Computed values

We ran PBEsol+DMFT on monoclinic Sr2FeNbO6 [P21/c] (remark: not the ground state) and found that its largest paramagnetic-state d-shell local moment at long times is 4.676 μB and its largest unscreened (instantaneous) d-shell local moment is 4.706 μB. When a neutral O vacancy in HfZr2O [Pnna] (32-atom cell, from the pure elements) is calculated with HSE06 (remark: doubtful: it includes the strain energy of another functional's geometry), the formation enthalpy is 5.75 eV. When monoclinic Sc2V3O8 [C2/m] is calculated with TM (remark: doubtful: it includes the strain energy of another functional's geometry), the E_form is -2.89 eV/atom. We ran PBEsol on a neutral Ge-on-Cr antisite in CrNiGe [Cmcm] (24-atom cell, from the pure elements) and found that its formation enthalpy is 0.98 eV. We ran r²SCAN on the hexagonal HfMoSi (10-10) surface [P-62m] (18.2 Å thin film) and found that its DOS within ~0.2 eV of EF is 0.822 states/eV per atom. We ran HISS on a sheet of Bi2OS2 and found that its EA is 3.10 eV. We ran PBEsol on a nitrogen-for-carbon substitution (site 2 of 2) in Ti5Al2C3 MAX phase (x_N = 16.7%) and found that its DOS within ~0.4 eV of EF is 0.363 states/eV per atom. We ran r²SCAN on SrCa5SSe3Te2 [Cm] and found that its atomic volume is 28.7 Å³ per atom. We ran r²SCAN on a vanadium-for-aluminum substitution in Rh2O3(II)-type Al2O3 (site fraction 1/16) (remark: doubtful: two programs disagree under PBEsol) and found that its largest local magnetic moment (spin contribution) is 1.600 μB. When a neutral arsenic vacancy defect (site 1 of 3) in tetragonal La2AgCu3As4 [P-4m2] (vs. pure elements, 30 atoms/cell) is calculated with PET-OMat-S (machine-learned potential), the formation enthalpy is 0.45 eV. We ran HSE06 on an antimony-for-tin substitution in rhombohedral ScFe2SnO6 [R3] (site fraction 1/4) and found that its DOS within ~0.4 eV of EF is 0.025 states/eV per atom, its spin polarization P close to the Fermi level is 11.67 % and its largest local magnetic moment (spin contribution) is 4.113 μB. When Ge substituting for Si (site 1 of 2) in Pt2Si [P-62m] (16.7% Ge) is calculated with BEEF-vdW, the DOS within ~0.4 eV of EF is 0.227 states/eV per atom. We ran r²SCAN on an iron-for-palladium substitution in B2 PdIn (x_Fe = 6.25%) (remark: doubtful) and found that its total magnetization of the cell is 2.635 μB. When a (100) slab of MgLa2Ga2 (about 8 Å thick, orientation given in the ordered crystal's axes, with tin in place of the outermost gallium) is calculated with r²SCAN, the DOS within ~0.2 eV of EF is 0.696 states/eV per atom. We ran HSE06+D3 on a sheet of ZrSe2 [P63mc] (1 layer) and found that its calculated Eg^dir is 1.906 eV and its orientationally averaged effective hole mass (harmonic average) is 0.194 m_0. Measurements on bulk ZrSe2 (P-3m1) find a smallest direct gap of 1.61 eV. We ran HSE06 on the tetragonal Pb4SnTe5 (100) surface [I4/mmm] (4.5 Å thin film) (remark: doubtful: it includes the strain energy of another functional's geometry) and found that its surface formation energy is 0.17 J/m2. We ran optB88-vdW on the tetragonal LaIrSn3 (100) surface [I4mm] (7.1 Å thin film) and found that its vacuum work function is 4.22 eV. We ran r²SCAN on monoclinic Ta5V4Mo [Cm] and found that its DOS within ~0.4 eV of EF is 1.330 states/eV per atom and its E_mix (ref. V9Mo and Ta9Mo, both C2/m) is 22.26 meV/atom. We ran AM05 on Br substituting for S (site 1 of 2) in La4PtSeS2 [P2/m] (1 in 8) (remark: doubtful: it includes the strain energy of another functional's geometry) and found that its substitutional energy is 1.34 eV. We ran PBEsol on the (11-20) surface of SrLaAsS [R3m] (4.3 Å film) and found that its EA is 2.33 eV. When trigonal Sn5C3Ge2 [P3m1] is calculated with optB88-vdW, the DOS within ~0.4 eV of EF is 0.196 states/eV per atom. When an iridium-for-hafnium substitution in rock-salt HfC (site fraction 1/16) is calculated with LDA (remark: doubtful: it includes the strain energy of another functional's geometry), the substitutional energy is 4.56 eV. We ran HISS on a (110) slab of RbScO2 (about 10 Å thick, orientation given in the ordered crystal's axes, with cesium in place of the outermost rubidium) and found that its EA is 1.03 eV. We ran PET-OMAD-S (machine-learned potential) on monoclinic Ir4CuAuZn6 [C2/m] and found that its bulk modulus B0 is 191 GPa.